Relaxed structures from a DFT study of interstitial Ti in As2Se3 (P21/c)

They can include metastable forms and reference structures, such as a clean host or a free molecule. Learned potentials proposed many of the starting structures, and made any amorphous part.

A periodic cell (As24Se36Ti, charge +3, atomic moments summing to 0.8 μB), relaxed in r2SCAN+rVV10:
61
Lattice="0 9.9959 0 0.1042 0 12.0943 12.9675 0 0.0064" pbc="T T T"
Ti 2.151 0.004 0.02
As 3.755 6.643 0.174
As 8.024 6.764 0.173
As 12.439 6.782 0.17
Se 4.305 8.792 1.104
Se 8.669 8.802 1.229
Se 0.186 8.806 1.366
Se 6.264 2.013 1.468
Se 10.627 1.97 1.484
Se 2.043 2.13 1.484
Se 2.291 5.794 1.918
Se 6.396 5.988 1.86
Se 10.942 5.98 1.886
As 5.944 8.073 2.932
As 10.223 8.06 2.915
As 1.803 7.879 3.019
As 4.887 3.05 3.219
As 9.252 3.021 3.19
As 0.366 2.981 3.312
Se 12.932 0.791 4.228
Se 4.278 0.936 4.21
Se 8.648 0.927 4.216
Se 4.581 7.045 4.634
Se 8.848 6.995 4.612
Se 0.3 6.991 4.679
Se 10.93 3.749 4.826
Se 1.983 3.803 4.888
Se 6.477 3.824 4.866
As 2.719 1.746 5.888
As 11.411 1.655 5.926
As 7.131 1.784 5.92
As 10.274 8.197 6.225
As 5.986 8.326 6.214
As 1.71 8.255 6.256
Se 2.45 6.198 7.252
Se 6.452 6.23 7.319
Se 10.933 6.156 7.279
Se 12.807 2.946 7.506
Se 4.137 3.01 7.458
Se 8.556 2.981 7.539
Se 8.752 9.05 7.926
Se 0.151 9.06 7.937
Se 4.472 9.201 7.913
As 4.07 7.013 8.828
As 12.516 6.942 8.927
As 8.141 6.956 8.946
As 2.63 2.122 9.117
As 7.18 1.922 9.239
As 11.443 1.919 9.205
Se 2.139 4.204 10.222
Se 6.467 4.015 10.252
Se 10.988 4 10.283
Se 2.386 7.879 10.652
Se 6.777 8.006 10.658
Se 11.131 7.97 10.678
Se 4.235 1.185 10.774
Se 8.736 1.164 10.918
Se 0.127 1.207 11.029
As 4.971 3.207 11.968
As 9.369 3.208 11.972
As 0.668 3.358 11.961

A periodic cell (As48Se72Ti, charge +3, atomic moments summing to 0.8 μB), relaxed in r2SCAN+rVV10:
121
Lattice="0.1042 9.9959 12.0943 -0.1042 9.9959 -12.0943 -12.9675 9.9959 -0.0064" pbc="T T T"
Se -2.495 12.016 -10.637
Se -6.509 15.909 -10.227
As -11.423 17.999 -9.246
As -3.9 13.014 -8.913
Se -4.491 10.905 -7.89
Se -0.167 10.88 -7.933
Se -12.805 16.983 -7.508
Se -8.505 17.033 -7.531
Se -6.622 13.818 -7.237
Se -2.332 13.789 -7.236
As -10.328 21.746 -6.257
As -1.69 11.715 -6.23
As -5.986 11.779 -6.162
As -7.101 18.279 -5.967
As -2.869 8.295 -5.899
As -11.404 18.235 -5.947
Se -2.241 6.199 -4.91
Se -10.694 16.195 -4.886
Se -6.577 16.228 -4.823
Se -2.154 16.16 -4.843
Se -8.945 13.002 -4.596
Se -4.557 12.997 -4.576
Se -0.291 12.969 -4.62
Se -12.986 19.054 -4.266
Se -8.622 19.178 -4.255
Se -4.307 19.083 -4.211
Se -4.272 9.109 -4.121
As -0.627 6.945 -3.258
As -9.081 17.024 -3.306
As -0.557 16.932 -3.195
As -4.921 16.987 -3.2
As -4.833 6.973 -3.103
As -10.445 22.08 -3.02
As -1.634 11.928 -2.905
As -5.994 12.01 -2.858
As -5.963 21.943 -2.872
As -10.334 12.001 -2.85
Se -10.934 14.109 -1.851
Se -10.958 24.152 -1.9
Se -2.27 4.106 -1.848
Se -2.107 14.001 -1.811
Se -6.558 14.126 -1.847
Se -10.793 17.883 -1.552
Se -1.908 8.008 -1.456
Se -1.952 17.943 -1.467
Se -6.261 18.041 -1.451
Se -6.276 7.986 -1.423
Se -8.865 21.18 -1.348
Se -0.119 1.195 -1.175
Se -8.742 11.231 -1.191
Se -4.422 11.183 -1.205
Se -4.419 21.203 -1.179
Se -0.012 11.159 -1.112
As -12.416 23.289 -0.164
As -3.784 3.267 -0.129
As -12.437 13.241 -0.136
As -3.745 13.203 -0.139
As -8.097 13.272 -0.142
As -8.15 23.22 -0.119
Ti -10.669 19.88 0.034
As -0.517 6.753 0.118
As -0.548 16.731 0.131
As -4.835 16.797 0.093
As -9.207 26.745 0.135
As -4.884 6.744 0.161
As -9.271 16.882 0.173
Se -8.572 8.811 1.171
Se -4.231 8.804 1.191
Se -4.157 18.826 1.18
Se 0.009 18.776 1.228
Se -12.759 18.809 1.292
Se -8.755 18.959 1.257
Se -11.031 12.009 1.448
Se -6.691 12.046 1.451
Se -2.388 11.954 1.464
Se -6.757 21.992 1.45
Se -10.919 22.074 1.452
Se -2.096 15.841 1.829
Se -6.4 15.96 1.82
Se -10.721 25.885 1.85
Se -1.981 5.966 1.864
Se -10.673 15.855 1.868
As -6.993 8.045 2.834
As -2.602 17.971 2.822
As -2.689 8.056 2.88
As -11.238 17.893 3.023
As -12.466 13.004 3.151
As -8.095 13.041 3.181
As -3.767 12.991 3.188
As -6.379 17.861 3.236
As -8.114 23.021 3.223
As -12.561 22.929 3.264
Se -0.07 10.796 4.249
Se -8.686 10.917 4.153
Se -4.354 10.894 4.212
Se -8.694 20.909 4.238
Se -4.186 16.93 4.519
Se -4.064 6.998 4.581
Se -8.121 17.006 4.648
Se -12.729 16.936 4.65
Se -10.91 13.802 4.827
Se -2.094 13.759 4.796
Se -10.958 23.769 4.848
Se -6.533 13.805 4.873
As -5.886 11.753 5.908
As -10.239 21.743 5.932
As -1.576 11.724 5.965
As -2.667 8.217 6.194
As -11.327 18.233 6.219
As -6.925 18.326 6.359
Se -10.609 16.186 7.218
Se -6.291 16.221 7.304
Se -8.843 13.027 7.439
Se -4.495 12.998 7.51
Se -0.182 12.982 7.526
Se -12.836 19.064 7.926
Se -8.535 19.115 7.965
As -9.095 16.976 8.934
As -1.587 11.973 9.261
Se -6.579 14.032 10.233
Se -10.522 17.973 10.644

A periodic cell (As24Se36Ti, charge +3, atomic moments summing to 0.8 μB), relaxed in r2SCAN+rVV10:
61
Lattice="0 9.9959 0 0.1042 0 12.0943 12.9675 0 0.0064" pbc="T T T"
Ti 2.103 0.032 0
As 3.742 6.714 0.197
As 8.014 6.777 0.162
As 12.437 6.752 0.175
Se 4.294 8.864 1.117
Se 8.656 8.807 1.229
Se 0.197 8.789 1.361
Se 10.627 1.938 1.49
Se 6.263 2.019 1.461
Se 2.11 2.12 1.541
Se 6.338 5.987 1.812
Se 2.304 5.798 1.924
Se 10.937 5.959 1.89
As 5.941 8.049 2.942
As 10.226 8.05 2.897
As 1.791 7.878 3.03
As 9.244 2.994 3.195
As 4.933 3.075 3.234
As 0.401 2.962 3.283
Se 12.947 0.792 4.234
Se 8.641 0.893 4.218
Se 4.311 0.957 4.215
Se 4.586 7.026 4.641
Se 8.847 6.995 4.595
Se 0.297 6.966 4.676
Se 10.88 3.748 4.839
Se 1.986 3.806 4.884
Se 6.537 3.833 4.874
As 11.398 1.651 5.9
As 2.753 1.767 5.891
As 7.151 1.776 5.926
As 10.274 8.197 6.209
As 5.99 8.321 6.218
As 1.688 8.24 6.263
Se 2.45 6.203 7.275
Se 6.509 6.241 7.308
Se 10.904 6.158 7.277
Se 4.155 3.041 7.467
Se 12.765 2.981 7.49
Se 8.583 2.97 7.566
Se 0.124 9.055 7.93
Se 8.763 9.07 7.912
Se 4.473 9.208 7.91
As 12.495 6.934 8.922
As 4.038 7.05 8.874
As 8.16 6.979 8.947
As 11.349 2.004 9.143
As 2.656 2.121 9.103
As 7.173 1.908 9.246
Se 2.124 4.19 10.224
Se 6.482 4.008 10.252
Se 11.01 4.022 10.333
Se 2.346 7.883 10.624
Se 6.78 8.035 10.654
Se 11.132 7.96 10.688
Se 4.223 1.194 10.788
Se 8.738 1.165 10.921
Se 0.133 1.101 10.981
As 0.714 3.226 11.946
As 4.971 3.232 11.966
As 9.368 3.193 12.002

A periodic cell (As24Se36Ti, charge +4), relaxed in HSE06 with forces of up to 0.11 eV/Å left:
61
Lattice="0 9.9959 0 0.1042 0 12.0943 12.9675 0 0.0064" pbc="T T T"
Ti 2.321 9.879 0.03
As 8.13 6.813 0.14
As 12.477 6.815 0.13
As 3.627 7.002 0.16
Se 8.772 8.852 1.192
Se 0.191 8.843 1.325
Se 4.115 9.039 1.331
Se 2.025 1.986 1.403
Se 6.236 2.025 1.454
Se 10.582 1.982 1.459
Se 2.278 5.884 1.824
Se 6.527 6.027 1.814
Se 10.967 5.986 1.831
As 10.29 8.054 2.854
As 1.702 7.872 3.025
As 4.87 3.029 3.208
As 9.266 3.011 3.187
As 6.6 7.9 3.22
As 0.283 2.927 3.303
Se 4.287 0.939 4.219
Se 12.895 0.761 4.264
Se 8.671 0.959 4.253
Se 8.789 6.955 4.489
Se 4.844 7.066 4.601
Se 11.047 3.718 4.74
Se 0.239 6.925 4.66
Se 1.939 3.769 4.808
Se 6.443 3.82 4.851
As 2.695 1.748 5.842
As 7.112 1.808 5.914
As 11.418 1.671 5.959
As 1.658 8.193 6.194
As 10.188 8.229 6.23
As 6.014 8.401 6.269
Se 10.762 6.146 7.231
Se 2.489 6.171 7.178
Se 4.081 2.993 7.429
Se 6.384 6.291 7.391
Se 12.826 2.926 7.512
Se 8.5 3.003 7.524
Se 0.075 8.971 7.846
Se 8.715 9.047 7.937
Se 4.402 9.201 7.851
As 4.121 6.988 8.72
As 12.412 6.871 8.836
As 8.123 6.974 8.992
As 2.597 2.096 9.079
As 7.162 1.945 9.227
As 11.479 1.9 9.228
Se 2.139 4.139 10.227
Se 6.408 3.984 10.268
Se 11.056 3.974 10.316
Se 2.228 7.984 10.545
Se 11.157 7.947 10.621
Se 4.216 1.149 10.701
Se 6.818 8.043 10.699
Se 8.731 1.212 10.884
Se 0.115 1.158 10.982
As 9.375 3.234 11.937
As 0.668 3.274 11.935
As 4.91 3.141 11.96

A periodic cell (As24Se36Ti, charge +3, net moment 1 μB), relaxed in HSE06:
61
Lattice="0 9.9959 0 0.1042 0 12.0943 12.9675 0 0.0064" pbc="T T T"
Ti 2.288 9.901 0.017
As 8.112 6.817 0.137
As 12.451 6.759 0.139
As 3.688 6.897 0.186
Se 8.761 8.852 1.183
Se 0.19 8.788 1.292
Se 4.181 8.96 1.262
Se 2.038 2.103 1.442
Se 10.581 1.995 1.469
Se 6.235 2.053 1.452
Se 6.526 6.019 1.831
Se 10.935 5.973 1.846
Se 2.278 5.863 1.854
As 10.274 8.053 2.85
As 1.714 7.883 2.999
As 0.413 2.908 3.217
As 9.219 3.006 3.193
As 4.888 3.06 3.215
As 6.532 7.917 3.212
Se 12.912 0.788 4.216
Se 8.627 0.929 4.233
Se 4.303 0.959 4.201
Se 8.769 7.001 4.493
Se 0.244 6.929 4.637
Se 4.85 7.043 4.655
Se 10.876 3.737 4.803
Se 1.977 3.76 4.815
Se 6.465 3.823 4.865
As 2.733 1.748 5.849
As 11.403 1.687 5.897
As 7.103 1.791 5.914
As 1.625 8.209 6.186
As 10.209 8.241 6.222
As 6.03 8.368 6.334
Se 2.427 6.203 7.2
Se 10.779 6.153 7.217
Se 6.556 6.275 7.339
Se 4.101 3.011 7.434
Se 12.799 2.924 7.484
Se 8.514 2.966 7.526
Se 13.01 8.977 7.85
Se 4.393 9.192 7.894
Se 8.776 9.068 7.953
As 12.414 6.872 8.839
As 3.955 7.045 8.837
As 8.18 6.973 8.98
As 2.641 2.089 9.094
As 7.15 1.941 9.23
As 11.468 1.903 9.207
Se 2.124 4.146 10.197
Se 6.439 4.002 10.25
Se 11.014 3.974 10.291
Se 2.263 7.846 10.553
Se 11.163 7.936 10.634
Se 6.819 8.028 10.673
Se 4.227 1.211 10.751
Se 8.713 1.202 10.894
Se 0.096 1.17 10.985
As 9.365 3.224 11.943
As 0.665 3.289 11.915
As 4.936 3.214 11.958

A periodic cell (As24Se36Ti, charge +2, net moment 2 μB), relaxed in HSE06:
61
Lattice="0 9.9959 0 0.1042 0 12.0943 12.9675 0 0.0064" pbc="T T T"
Ti 2.164 0.001 0.024
As 3.777 6.676 0.184
As 8.051 6.766 0.189
As 12.431 6.769 0.181
Se 4.425 8.792 1.084
Se 8.698 8.808 1.216
Se 0.159 8.794 1.332
Se 6.234 2.043 1.482
Se 10.582 2.018 1.503
Se 2.032 2.193 1.497
Se 2.296 5.889 1.914
Se 6.455 6.006 1.872
Se 10.937 5.989 1.898
As 5.943 8.091 2.917
As 10.244 8.07 2.896
As 1.749 7.957 2.986
As 9.214 3.038 3.221
As 4.888 3.069 3.232
As 0.43 2.982 3.261
Se 12.929 0.843 4.218
Se 8.614 0.943 4.218
Se 4.271 0.964 4.2
Se 8.882 7.039 4.603
Se 4.595 7.077 4.63
Se 0.318 7.018 4.666
Se 2.004 3.792 4.876
Se 6.463 3.815 4.884
Se 10.828 3.762 4.869
As 11.403 1.694 5.907
As 2.726 1.756 5.879
As 7.106 1.772 5.921
As 10.292 8.211 6.22
As 5.996 8.292 6.234
As 1.704 8.245 6.26
Se 2.427 6.208 7.261
Se 6.559 6.224 7.276
Se 10.943 6.171 7.26
Se 8.518 2.938 7.541
Se 12.798 2.914 7.511
Se 4.115 2.981 7.472
Se 0.155 9.029 7.939
Se 8.781 9.03 7.925
Se 4.476 9.152 7.924
As 8.181 6.936 8.922
As 12.513 6.921 8.914
As 4 7.015 8.878
As 2.679 2.045 9.15
As 7.154 1.908 9.246
As 11.455 1.895 9.225
Se 6.471 3.989 10.25
Se 2.132 4.111 10.225
Se 10.933 3.976 10.272
Se 2.398 7.807 10.642
Se 6.82 7.959 10.644
Se 11.161 7.943 10.662
Se 4.268 1.203 10.803
Se 8.702 1.173 10.927
Se 12.977 1.205 11.059
As 4.969 3.223 11.965
As 9.347 3.212 11.96
As 0.649 3.321 11.954

A periodic cell (As24Se36Ti, charge +1, net moment 3 μB), relaxed in HSE06:
61
Lattice="0 9.9959 0 0.1042 0 12.0943 12.9675 0 0.0064" pbc="T T T"
Ti 2.167 0 0.026
As 3.736 6.607 0.185
As 12.477 6.724 0.181
As 8.042 6.757 0.202
Se 4.378 8.784 1.066
Se 8.728 8.792 1.218
Se 0.204 8.811 1.35
Se 10.576 2.015 1.494
Se 6.233 2.117 1.474
Se 2.07 2.208 1.485
Se 2.282 5.888 1.935
Se 10.964 5.96 1.891
Se 6.423 6.051 1.884
As 10.284 8.047 2.89
As 5.901 8.15 2.912
As 1.778 8.036 2.995
As 0.457 2.972 3.225
As 9.205 3.031 3.215
As 4.884 3.103 3.23
Se 12.934 0.839 4.194
Se 4.281 0.987 4.192
Se 8.601 0.95 4.236
Se 8.906 7.036 4.597
Se 4.58 7.103 4.629
Se 0.344 7.033 4.658
Se 10.819 3.746 4.866
Se 2 3.783 4.871
Se 6.468 3.834 4.887
As 2.724 1.748 5.876
As 11.418 1.688 5.906
As 7.078 1.787 5.928
As 10.317 8.191 6.222
As 5.982 8.296 6.239
As 1.704 8.254 6.265
Se 10.943 6.145 7.255
Se 2.428 6.214 7.263
Se 6.565 6.234 7.279
Se 8.496 2.938 7.548
Se 12.811 2.889 7.517
Se 4.087 2.97 7.481
Se 0.143 9.011 7.947
Se 8.794 9.029 7.913
Se 4.472 9.159 7.949
As 8.191 6.941 8.922
As 12.519 6.89 8.913
As 3.969 7.029 8.909
As 2.65 1.971 9.144
As 11.496 1.835 9.235
As 7.116 1.931 9.256
Se 2.147 4.119 10.203
Se 10.965 3.934 10.26
Se 6.449 4.024 10.253
Se 6.826 7.957 10.649
Se 2.359 7.797 10.651
Se 11.162 7.868 10.667
Se 4.224 1.187 10.787
Se 8.671 1.18 10.925
Se 13.026 1.211 11.074
As 9.356 3.215 11.944
As 0.69 3.39 11.948
As 4.927 3.27 11.96

A periodic cell (As24Se36Ti), relaxed in HSE06:
61
Lattice="0 9.9959 0 0.1042 0 12.0943 12.9675 0 0.0064" pbc="T T T"
As 3.768 6.775 0.132
As 8.014 6.743 0.16
As 12.285 6.768 0.157
Se 4.362 8.819 1.186
Se 8.643 8.78 1.217
Se 12.97 8.817 1.162
Se 6.28 1.947 1.477
Se 1.902 1.976 1.459
Se 10.611 2.072 1.471
Se 6.38 5.899 1.769
Se 2.213 5.965 1.812
Se 10.821 5.953 1.887
As 5.941 7.996 2.827
As 1.617 8.077 2.774
As 10.117 7.993 2.969
As 4.891 2.948 3.181
As 0.567 3.099 3.151
As 9.269 3.172 3.166
Se 4.297 0.878 4.239
Se 12.817 1.061 4.196
Se 8.818 1.08 4.284
Se 8.588 6.87 4.448
Se 0.243 7.05 4.508
Se 4.554 7.061 4.607
Se 10.879 4.117 4.671
Se 2.167 3.798 4.812
Se 6.436 3.777 4.821
As 2.747 1.758 5.886
As 7.183 1.802 5.921
As 11.358 2.067 5.858
As 1.603 8.184 6.129
As 5.927 8.29 6.171
As 10.927 9.139 6.15
Ti 9.151 7.353 6.845
Se 2.193 6.18 7.241
Se 6.733 6.182 7.158
Se 11.022 5.869 7.285
Se 4.146 2.929 7.5
Se 12.922 2.956 7.525
Se 8.418 3.127 7.543
Se 12.799 8.938 7.759
Se 9.261 9.569 7.751
Se 4.428 9.01 7.904
As 3.788 6.92 8.894
As 12.381 6.811 8.972
As 8.144 6.545 9.059
As 2.771 1.914 9.22
As 11.448 2.039 9.207
As 7.102 2.023 9.266
Se 2.225 3.999 10.262
Se 10.852 4.104 10.283
Se 6.429 4.05 10.351
Se 6.902 7.968 10.547
Se 2.439 7.93 10.603
Se 10.973 7.881 10.606
Se 4.327 1.088 10.859
Se 8.683 1.22 10.894
Se 12.96 1.169 10.864
As 0.657 3.185 11.933
As 4.933 3.093 11.99
As 9.333 3.251 11.958

A periodic cell (As24Se36Ti, charge -1, net moment 1 μB), relaxed in HSE06 with forces of up to 0.14 eV/Å left:
61
Lattice="0 9.9959 0 0.1042 0 12.0943 12.9675 0 0.0064" pbc="T T T"
As 7.998 6.736 0.142
As 3.776 6.784 0.128
As 12.296 6.77 0.124
Se 0.011 8.809 1.153
Se 4.353 8.817 1.196
Se 8.653 8.765 1.197
Se 1.89 1.987 1.472
Se 6.283 1.966 1.477
Se 10.622 2.071 1.488
Se 2.22 5.947 1.806
Se 6.365 5.892 1.764
Se 10.837 5.926 1.846
As 5.936 7.982 2.836
As 1.613 8.051 2.777
As 10.112 7.954 2.952
As 4.903 2.959 3.193
As 0.539 3.095 3.166
As 9.289 3.19 3.182
Se 4.297 0.888 4.245
Se 12.789 1.045 4.192
Se 8.837 1.085 4.29
Se 8.553 6.881 4.398
Se 0.237 7.045 4.52
Se 4.543 7.057 4.602
Se 10.88 4.132 4.694
Se 2.149 3.788 4.822
Se 6.437 3.775 4.838
As 2.733 1.743 5.888
As 7.213 1.789 5.939
As 11.333 2.035 5.862
As 1.589 8.204 6.139
As 5.948 8.259 6.18
As 10.883 9.152 6.166
Ti 9.154 7.362 6.814
Se 2.207 6.194 7.236
Se 6.735 6.172 7.188
Se 11.017 5.815 7.348
Se 4.133 2.922 7.496
Se 12.923 2.888 7.532
Se 8.417 3.171 7.537
Se 9.193 9.649 7.723
Se 12.799 8.962 7.759
Se 4.447 9.026 7.903
As 12.413 6.831 8.937
As 3.806 6.937 8.885
As 8.201 6.557 9.051
As 2.763 1.914 9.225
As 11.423 2.017 9.212
As 7.128 2.042 9.26
Se 2.208 3.999 10.261
Se 10.861 4.099 10.289
Se 6.454 4.069 10.353
Se 6.876 7.937 10.546
Se 2.456 7.944 10.598
Se 10.99 7.891 10.584
Se 4.33 1.104 10.861
Se 8.691 1.229 10.896
Se 12.953 1.173 10.874
As 0.644 3.188 11.94
As 4.945 3.11 11.983
As 9.357 3.253 11.97

A periodic cell (As24Se36Ti, charge -2), relaxed in HSE06 with forces of up to 0.13 eV/Å left:
61
Lattice="0 9.9959 0 0.1042 0 12.0943 12.9675 0 0.0064" pbc="T T T"
As 8.076 6.867 0.139
As 12.538 6.654 0.205
As 4.044 6.76 0.174
Se 0.259 8.678 1.238
Se 8.855 8.896 1.246
Se 4.405 8.995 1.309
Se 1.86 1.997 1.517
Se 10.509 2.028 1.491
Se 6.403 2.051 1.523
Se 2.503 5.824 1.836
Se 10.928 5.894 1.842
Se 6.586 6.109 1.882
As 10.386 8.009 2.849
As 1.872 7.896 2.869
As 6.008 8.229 2.877
As 4.875 3.059 3.076
As 9.129 2.986 3.222
As 0.453 2.958 3.253
Se 4.293 0.959 4.135
Se 12.796 0.854 4.228
Se 8.566 0.91 4.263
Se 0.474 6.863 4.585
Se 8.993 7.023 4.569
Se 4.686 7.084 4.577
Se 6.352 3.815 4.847
Se 2.021 3.696 4.923
Se 10.693 3.746 4.913
As 2.799 1.649 5.882
As 11.277 1.68 5.919
As 6.987 1.773 5.898
As 1.887 8.018 6.236
As 10.424 8.14 6.195
As 5.977 8.349 6.204
Se 6.683 6.303 7.244
Se 2.557 5.993 7.311
Se 10.975 6.097 7.288
Se 4.08 2.824 7.62
Se 12.703 2.772 7.581
Se 8.182 2.978 7.618
Se 4.382 9.138 7.794
Se 8.914 9.13 7.799
Se 0.306 8.864 7.887
As 12.629 6.794 8.895
As 8.219 7.096 8.915
As 4.124 6.894 8.954
As 6.859 1.615 9.119
As 2.666 1.661 9.221
As 11.271 1.846 9.297
Se 1.883 3.781 10.133
Se 10.771 3.973 10.26
Se 7.006 4.782 10.533
As 4.407 4.555 10.572
Se 2.611 7.734 10.647
Se 11.293 7.816 10.638
Se 6.898 8.216 10.634
Se 12.777 1.012 10.988
Se 4.091 1.109 11.03
Se 8.308 1.272 11.02
Ti 5.929 2.739 11.248
As 0.493 3.054 12.005
As 9.19 3.336 11.991

A periodic cell (As24Se36Ti, charge +2), relaxed in HSE06:
61
Lattice="0 9.9959 0 0.1042 0 12.0943 12.9675 0 0.0064" pbc="T T T"
Ti 2.033 0.077 0.027
As 12.546 6.648 0.198
As 3.786 6.71 0.177
As 8.082 6.736 0.198
Se 4.354 8.843 1.084
Se 8.793 8.76 1.213
Se 0.257 8.787 1.318
Se 1.96 2.253 1.434
Se 10.567 1.998 1.507
Se 6.194 2.056 1.486
Se 2.362 5.908 1.946
Se 11.042 5.92 1.921
Se 6.418 6.051 1.854
As 10.341 8.018 2.892
As 5.953 8.149 2.887
As 1.842 8.003 3.003
As 0.393 3 3.248
As 9.177 3.024 3.21
As 4.85 3.084 3.243
Se 12.913 0.85 4.18
Se 8.545 0.935 4.2
Se 4.232 0.983 4.213
Se 8.95 7.01 4.589
Se 4.632 7.13 4.623
Se 0.387 7.049 4.661
Se 10.753 3.724 4.895
Se 1.96 3.804 4.88
Se 6.435 3.82 4.893
As 11.359 1.631 5.87
As 2.681 1.77 5.89
As 7.061 1.765 5.921
As 10.357 8.155 6.226
As 6.036 8.324 6.243
As 1.733 8.29 6.274
Se 11.009 6.115 7.26
Se 6.549 6.24 7.281
Se 2.49 6.255 7.257
Se 12.736 2.837 7.5
Se 4.055 3.008 7.493
Se 8.498 2.896 7.553
Se 8.846 8.991 7.923
Se 4.523 9.209 7.931
Se 0.156 9.011 7.957
As 8.212 6.904 8.908
As 12.592 6.871 8.907
As 4.013 7.091 8.905
As 11.431 1.775 9.219
As 2.586 2.102 9.159
As 7.112 1.882 9.253
Se 10.931 3.871 10.238
Se 6.455 3.976 10.248
Se 2.04 4.207 10.191
Se 6.886 7.947 10.644
Se 11.229 7.802 10.685
Se 2.387 7.904 10.673
Se 4.17 1.252 10.827
Se 8.655 1.139 10.938
Se 13.036 1.225 11.072
As 0.559 3.462 11.927
As 9.336 3.175 11.952
As 4.949 3.257 11.973

A periodic cell (As24Se36Ti, charge +2, net moment 2 μB), relaxed in HSE06:
61
Lattice="0 9.9959 0 0.1042 0 12.0943 12.9675 0 0.0064" pbc="T T T"
Ti 2.146 0.023 0.021
As 3.82 6.636 0.187
As 8.079 6.739 0.196
As 12.468 6.742 0.193
Se 4.404 8.779 1.081
Se 8.765 8.774 1.215
Se 0.168 8.772 1.334
Se 10.564 2.007 1.5
Se 6.192 2.067 1.479
Se 1.978 2.266 1.462
Se 2.348 5.879 1.944
Se 6.479 6.026 1.894
Se 10.975 5.952 1.907
As 10.294 8.034 2.911
As 5.968 8.132 2.899
As 1.788 7.962 2.985
As 9.18 3.022 3.213
As 4.85 3.089 3.238
As 0.403 3.014 3.253
Se 8.564 0.924 4.198
Se 12.922 0.86 4.191
Se 4.233 0.981 4.193
Se 8.915 7.013 4.608
Se 4.618 7.118 4.622
Se 0.365 7.023 4.674
Se 10.772 3.735 4.885
Se 1.966 3.807 4.889
Se 6.438 3.817 4.89
As 11.37 1.654 5.883
As 2.695 1.768 5.882
As 7.075 1.763 5.912
As 10.331 8.177 6.228
As 6.022 8.312 6.24
As 1.73 8.272 6.27
Se 2.473 6.231 7.25
Se 10.998 6.141 7.263
Se 6.567 6.232 7.269
Se 8.5 2.906 7.543
Se 12.743 2.87 7.508
Se 4.082 3.009 7.47
Se 8.826 9.002 7.934
Se 4.507 9.17 7.939
Se 0.172 9.021 7.958
As 8.201 6.91 8.918
As 12.564 6.901 8.921
As 4.029 7.03 8.889
As 2.636 2.082 9.145
As 11.416 1.843 9.238
As 7.121 1.901 9.254
Se 10.879 3.941 10.239
Se 6.475 4.002 10.244
Se 2.091 4.17 10.187
Se 2.441 7.796 10.668
Se 6.858 7.941 10.65
Se 11.196 7.91 10.672
Se 4.225 1.254 10.806
Se 8.656 1.149 10.941
Se 13.013 1.246 11.056
As 0.601 3.404 11.926
As 9.317 3.192 11.958
As 4.954 3.272 11.957

A periodic cell (As24Se36Ti, charge +1, net moment 1 μB), relaxed in HSE06 with forces of up to 0.16 eV/Å left:
61
Lattice="0 9.9959 0 0.1042 0 12.0943 12.9675 0 0.0064" pbc="T T T"
Ti 2.014 0.183 0.109
As 12.596 6.436 0.171
As 3.699 6.744 0.191
As 8.07 6.702 0.184
Se 4.377 8.851 1.087
Se 8.818 8.712 1.192
Se 2.063 2.387 1.408
Se 0.304 8.997 1.404
Se 10.609 1.968 1.519
Se 6.203 2.078 1.493
Se 6.408 6.021 1.841
Se 11.011 5.793 1.876
Se 2.26 5.972 1.95
As 10.394 7.937 2.832
As 5.937 8.118 2.878
As 1.823 8.112 3.003
As 0.507 2.992 3.191
As 9.204 3.005 3.221
As 4.846 3.062 3.268
Se 8.581 0.915 4.222
Se 12.945 0.869 4.174
Se 4.292 0.967 4.286
Se 8.95 7.011 4.545
Se 0.365 7.075 4.635
Se 4.619 7.102 4.614
Se 10.769 3.741 4.89
Se 2.029 3.81 4.867
Se 6.469 3.817 4.886
As 11.441 1.676 5.88
As 2.683 1.778 5.911
As 7.09 1.774 5.926
As 10.346 8.152 6.194
As 6.004 8.304 6.232
As 1.69 8.292 6.261
Se 10.934 6.089 7.206
Se 6.484 6.241 7.314
Se 2.498 6.275 7.252
Se 12.832 2.852 7.508
Se 8.515 2.915 7.557
Se 4.004 3.007 7.558
Se 8.806 8.986 7.881
Se 4.499 9.227 7.916
Se 0.12 8.953 7.966
As 12.536 6.789 8.862
As 8.195 6.913 8.902
As 3.994 7.118 8.916
As 11.59 1.665 9.229
As 2.499 2.123 9.228
As 7.157 1.904 9.273
Se 1.868 4.277 10.154
Se 11.097 3.828 10.269
Se 6.497 3.993 10.275
Se 6.881 7.949 10.649
Se 11.178 7.558 10.666
Se 2.355 7.969 10.686
Se 4.145 1.323 10.834
Se 8.731 1.143 10.925
Se 12.947 1.074 11.11
As 0.267 3.684 11.845
As 9.415 3.161 11.965
As 4.96 3.294 11.994

A periodic cell (As24Se36Ti, charge +4), relaxed in DD-RSH-CAM with forces of up to 0.12 eV/Å left:
61
Lattice="0 9.9959 0 0.1042 0 12.0943 12.9675 0 0.0064" pbc="T T T"
Ti 2.308 9.887 0.024
As 8.127 6.816 0.14
As 12.479 6.817 0.132
As 3.631 6.992 0.161
Se 8.768 8.854 1.195
Se 0.198 8.844 1.329
Se 4.109 9.033 1.323
Se 2.029 1.989 1.407
Se 6.236 2.027 1.454
Se 10.58 1.98 1.459
Se 2.278 5.878 1.826
Se 6.52 6.032 1.81
Se 10.969 5.989 1.833
As 10.288 8.057 2.854
As 1.711 7.867 3.027
As 4.872 3.031 3.208
As 9.266 3.012 3.187
As 6.595 7.902 3.219
As 0.282 2.928 3.303
Se 4.287 0.941 4.217
Se 12.896 0.762 4.263
Se 8.671 0.961 4.253
Se 8.791 6.956 4.488
Se 4.843 7.063 4.603
Se 11.046 3.719 4.741
Se 0.242 6.924 4.659
Se 1.937 3.771 4.808
Se 6.444 3.822 4.851
As 2.697 1.751 5.84
As 7.111 1.809 5.913
As 11.417 1.671 5.956
As 1.658 8.191 6.195
As 10.19 8.227 6.232
As 6.013 8.398 6.27
Se 10.764 6.146 7.234
Se 2.489 6.17 7.18
Se 4.082 2.996 7.427
Se 6.385 6.29 7.392
Se 12.823 2.927 7.51
Se 8.499 3.002 7.524
Se 0.073 8.971 7.845
Se 8.715 9.046 7.937
Se 4.402 9.201 7.851
As 4.12 6.99 8.721
As 12.413 6.872 8.838
As 8.122 6.974 8.992
As 2.597 2.102 9.075
As 7.164 1.941 9.226
As 11.481 1.898 9.226
Se 2.137 4.142 10.225
Se 6.405 3.978 10.267
Se 11.061 3.97 10.318
Se 2.23 7.978 10.548
Se 11.16 7.949 10.623
Se 4.208 1.148 10.701
Se 6.818 8.046 10.698
Se 8.733 1.21 10.883
Se 0.122 1.158 10.985
As 9.377 3.231 11.937
As 0.671 3.276 11.936
As 4.909 3.141 11.96
